Computed values

Task: estimate the DFT-r2SCAN result for HfLiCsBr₄Cl₂ (C2) (remark: without LO-TO splitting).
Answer: ω_max(Γ) 292 1/cm

Q: What does DFT-HSE06 give for hexagonal FeInO₃ (at 9 GPa) (remark: not the ground state)?
A: The average volume per atom is 11 Å^3/atom.
In the lab, FeInO3 (P63/mmc) at ambient pressure shows a volume of 11.67 Å³/atom (296 K, diffraction).

Q: What does DFT-PBEsol give for LiBSiS₄ (I4̄)?
A: The Debye temperature from elastic wave velocities is 417.3 K.

Task: estimate the SevenNet-l3i5 (machine-learned potential) result for La₂Mg (C2/c) (remark: doubtful: it relaxed to a cell whose proportions differ from the given one's by over 8%).
Answer: heat of formation 0.0 eV/atom